Task: estimate the revPBE+D3 result for calcite-type magnesium carbonate (remark: of the electrons alone, at long wavelengths).
Answer: optical index n 1.66 and refractive index anisotropy (Δn) 0.195
Measurements on it find a refractive index of 1.65 (magnesite, at 589 nm, mean of the principal indices) and a size of the birefringence of 0.191 (magnesite, at 589 nm).

Task: estimate the r²SCAN with independent particles and G0W0's gap, at 589 nm result for rock-salt CaO (Fm-3m) (on the r2SCAN structure).
Answer: optical index n 1.78 and refractive index anisotropy (Δn) 0.000
When it is measured, the refractive index is 1.837 (lime, cubic, at 589 nm).

Task: estimate the PBEsol result for zinc-blende ZnTe (on the r2SCAN+rVV10 structure) (remark: on the structure from r²SCAN+rVV10, of the electrons alone, at long wavelengths).
Answer: optical index n 3.02 and refractive index anisotropy (Δn) 0.000
Experimentally, ZnTe (F-43m) has a refractive index of 3.04 (at 600 nm, 293 K, recommended fit to published measurements).

Q: What does r²SCAN+rVV10 give for rock-salt potassium iodide (remark: of the electrons alone, at long wavelengths)?
A: The optical index n is 1.67 and the refractive index anisotropy (Δn) is 0.000.
As measured, it has a refractive index of 1.631 (cubic, single crystal, at 2000 nm, 298 K).